First-principles data

MgBe2Te3 (space group Cmc21) by DFT (r2SCAN) => magnetic moment per atom 0.00 μ_B/atom
MnNiAl2 (space group P4/mmm, no. 123) by DFT (r2SCAN) => magnetic moment per atom 0.71 μ_B/atom; vs expt.: Ni0.5Mn0.5Al (alloy, Pm-3m): saturation moment per atom = 0.385 μB (4 K, vibrating sample magnetometry)
La2Au5Ge3 (space group P4mm, no. 99) by DFT (r2SCAN) => magnetic moment per atom 0.00 μ_B/atom
CaGeF6 (space group R-3) by DFT (r2SCAN) => magnetic moment per atom 0.00 μ_B/atom
Cu3VS4 (space group I-42m, no. 121) by DFT (r2SCAN) => magnetic moment per atom 0.00 μ_B/atom
Ti2GeSi (space group P21/m) by DFT (PBEsol) => magnetic moment per atom 0.00 μ_B/atom
CsAg2BiS3 (space group P21/c, no. 14) by DFT (r2SCAN) => magnetic moment per atom 0.00 μ_B/atom
Bi7Cu16VO32 (space group C2, no. 5) by r2SCAN+U (remark: the magnetic order is undecided) => magnetic moment per atom 0.11 μ_B/atom
MgHf2N3 (space group C2/m, no. 12) by DFT (r2SCAN) => magnetic moment per atom 0.00 μ_B/atom
La3PtI3 (space group I4132, no. 214) by r2SCAN+rVV10 => magnetic moment per atom 0.00 μ_B/atom
Li2Si2O5 (space group Ccc2, no. 37) by DFT (r2SCAN) => magnetic moment per atom 0.00 μ_B/atom
K6ZnS4 (space group P63mc, no. 186) by r2SCAN+rVV10 => magnetic moment per atom 0.00 μ_B/atom
Mg5Au4Zn4 (space group I4/m, no. 87) by DFT (r2SCAN) => magnetic moment per atom 0.00 μ_B/atom
Ga7BN8 (space group Cm) by hybrid DFT (HSE06) => magnetic moment per atom 0.00 μ_B/atom
Nd2Nb3Si4 (space group P21/c) by DFT (r2SCAN) (remark: 4f moments left out) => magnetic moment per atom 0.00 μ_B/atom
Sc3Mn4Al4 (space group Immm, no. 71) by DFT (r2SCAN) => magnetic moment per atom 0.00 μ_B/atom